Computed values

Compound; Space group; Method; E_em(Mn²⁺) [eV]
Mg2ZnO3; Cmc21; a hybrid's calculation of manganese's light (HSE06 ΔSCF on r2SCAN+U's structure, scaled to measurement); 2.321